Simulation summary

According to DFT-r2SCAN, the strontium indium germanide SrInGe (#62) (+3% uniaxial strain along [100]) has a density of states within about 0.4 eV of the Fermi energy of 0.309 states/eV per atom.
At the DFT-PBE level, MgZnSn2O6 (Cm) (remark: doubtful) shows a directional harmonic mean hole mass ⟨1/m_h*⟩⁻¹ of 5.162 m_0.
According to bond-order (force field), ordered Cd₀.₅Zn₀.₅Te (#31) (-1% biaxial strain in the (001) plane) has an E_strained − E_unstrained of 1.540 meV per atom and a mean in-plane normal stress in the tension-positive convention of -0.831 GPa.
According to SevenNet-l3i5 (machine-learned potential), the cadmium mercury zinc telluride CdHgZnTe₃ (#44) has a compression modulus of 37 GPa.
In experiments on MnTe (P63/mmc), a = 4.147, c = 6.71 Å (α, NiAs type, 298 K) and the density is 6 g/cm³ (hexagonal, 298 K). At the DFT-PBEsol level, the manganese telluride MnTe (#194) shows an a-axis lattice constant of 3.988 Å, a theoretical density of 7.053 g/cm^3, a mean nearest-neighbour distance of 2.781 Å and a shortest center-to-vertex distance in the Mn coordination polyhedron of 2.781 Å.
According to DFT-PBEsol, ordered Ga₀.₅Al₀.₅Sb (#156) (+1% biaxial strain in the (11-20) plane) (remark: without LO-TO splitting) has a highest Γ-point phonon frequency of 310 1/cm.
According to DFT (LDA), Na₃OCl (#221) (+2% biaxial strain in the (111) plane) has a directional harmonic mean hole mass ⟨1/m_h*⟩⁻¹ of 1.577 m_0, an E_strained − E_unstrained of 3.062 meV per atom and a mean in-plane normal stress in the tension-positive convention of 1.422 GPa.
According to DFT-PBE, ordered Ge₀.₂₅Si₀.₇₅O₂ (#143) (-0.5% biaxial strain in the (0001) plane) has a computed energy gap of 4.57 eV.
According to DFT-r2SCAN, GaIn₃PAs₃ (#25) has a lowest q = 0 optical phonon frequency ν_opt (minus sign if imaginary) of 48.29 1/cm.
Experiment gives unstrained Hf0.5Ti0.5O2 (Pbcn) a density of 7.21 g/cm³. At the DFT-PBEsol level, ordered Hf₀.₅Ti₀.₅O₂ (#4) (-0.8% biaxial strain in the (001) plane) shows an a-axis lattice constant of 4.906 Å, a b-axis lattice constant of 4.993 Å, a lattice constant c of 5.142 Å, a theoretical density of 7.754 g/cm^3, a mean nearest-neighbour distance of 1.977 Å and a shortest center-to-vertex distance in the Hf coordination polyhedron of 2.020 Å.
At the DFT-PBE level, InYAl2N4 (P-42m) shows a directional harmonic mean hole mass ⟨1/m_h*⟩⁻¹ of 1.391 m_0, an isotropic shear modulus μ (Hill approximation) of 56.65 GPa, an E_Hill of 150.5 GPa, an elastic tensor component C11 of 190.2 GPa and an elastic tensor component C12 of 120.4 GPa.
According to DFT-PBEsol, an atomically thin sheet of ruthenium iron bromide RuFeBr₆ (+0.8% biaxial strain in its plane) (remark: doubtful) has a density of states within about 0.2 eV of the Fermi energy of 1.216 states/eV per atom, an electron spin polarization in an energy window around E_F of 23.50 %, a maximum spin magnetic moment on a single atom of 3.568 μ_B, an E_strained − E_unstrained of 0.277 meV per atom and a mean normal membrane stress (tension positive) of 0.227 N/m.
At the DFT-PBE level, ZrRuSi (P-62m) (+6.75% shear strain between [1-100] and [11-20]) shows a density of states within about 0.2 eV of the Fermi energy of 0.455 states/eV per atom.
Experimentally, unstrained ZrO2 (tetragonal, P42/nmc) has a highest zone-centre phonon of 648 cm⁻¹ (powder, Raman spectroscopy). At the rigid-ion Morse (force field) level, tetragonal ZrO₂ (-0.5% uniaxial strain along [110]) (remark: doubtful; without LO-TO splitting) shows a highest Γ-point phonon frequency of 915 1/cm.
According to DFT-PBE, NiPd₂In intermetallic (#216) (at 4 GPa) has a density of states within about 0.2 eV of the Fermi energy of 0.554 states/eV per atom and an average band velocity magnitude at E_F of 4.888 10⁵ m/s.
According to DFT-PBEsol, AgLiH2O2 (Pm) (at 4 GPa) has a maximum distance from Li to its first-shell neighbors of 1.879 Å and a volume change of -9.186 %.
According to revPBE+D3(BJ), TlAsI₄ (#65) has a directional harmonic mean hole mass ⟨1/m_h*⟩⁻¹ of 0.296 m_0.
At the DFT-r2SCAN level, the cobalt iridium nickel silicide CoIrNi₂Si₈ (#166) (+1% uniaxial strain along [0001]) (remark: doubtful: it includes the strain energy of another functional's geometry) shows an E_strained − E_unstrained of 0.949 meV per atom.
As measured, Nb2CaO6 (Pbcn) has a = 14.986, b = 5.748, c = 5.225 Å (powder, X-ray diffraction, on the paper's own axes). As measured, unstrained Nb2CaO6 (Pbcn) has a density of 4.76 g/cm³ (from XRD lattice parameters). According to DFT (LDA), columbite-type Nb₂CaO₆ (+1.5% biaxial strain in the (001) plane) has an a-axis lattice constant of 15.07 Å, a b-axis lattice constant of 5.723 Å, a lattice constant c of 5.097 Å, a theoretical density of 4.863 g/cm^3, a mean nearest-neighbour distance of 1.907 Å and a shortest center-to-vertex distance in the O coordination polyhedron of 1.787 Å.
At the PET-OMAD-S (machine-learned potential) level, the lutetium indium nitride LuInN₂ (#123) shows a lowest q = 0 optical phonon frequency ν_opt (minus sign if imaginary) of 113.7 1/cm.
At the DFT (LDA) level, an atomically thin sheet of Ce₂TeI₂ shows a density of states within about 0.2 eV of the Fermi energy of 3.134 states/eV per atom, an electron spin polarization in an energy window around E_F of 79.58 % and a maximum spin magnetic moment on a single atom of 0.886 μ_B.
According to DFT-PBEsol, the hafnium aluminum carbide Hf₅Al₂C₃ (#166) has an enthalpy of formation of -0.82 eV per atom.
According to DFT-PBEsol, the cobalt palladium silicide CoPdSi₂ (#4) has a volume of 12.2 A^3/atom.
According to DFT-PBE, the tantalum niobium vanadium oxide Ta₂NbVO₁₀ (#6) (-1.6% biaxial strain in the (001) plane) has a volume of 13.5 A^3/atom.
In experiments on CuTe2I (P21/c), the optical gap is 1.2 eV (single crystal, 298 K, spectral reflectance). According to HSEsol, CuTe₂I (#14) has a computed direct gap E_g,dir of 1.454 eV.
According to CHGNet 0.3.0 (machine-learned potential), Cr₂CdSe₄ spinel (+2% uniaxial strain along [111], other dimensions held) has an E_strained − E_unstrained of 2.339 meV per atom and a uniaxial normal stress (compression negative) of 1.594 GPa.
At the DFT (LDA) level, an atomically thin sheet of GeSb₂Te₄ (+1% uniaxial strain in its plane, at right angles to a shortest lattice vector) shows a computed energy gap of 0.30 eV.
According to DFT-PBEsol, fluorite TiO2 (Fm-3m) has an energy relative to the rutile phase of 230.4 meV per atom.
According to PET-OMat-S (machine-learned potential), ordered NiSi₀.₂₅Ge₀.₇₅ (#31) (+1.5% uniaxial strain along [001]) has a volume of 13.3 A^3/atom.
According to DFT-PBEsol, the tungsten rhenium sulfide WReS₄ (#187) (remark: doubtful: it includes the strain energy of another functional's geometry) has an enthalpy of formation of -0.63 eV per atom.
According to HSE06@PBE, ordered In₀.₂₅Ga₀.₇₅Te (#156) has a computed direct gap E_g,dir of 0.852 eV.
According to AM05, the barium zirconium titanium oxide Ba₂ZrTiO₆ (#225) has a directional harmonic mean hole mass ⟨1/m_h*⟩⁻¹ of 1.147 m_0.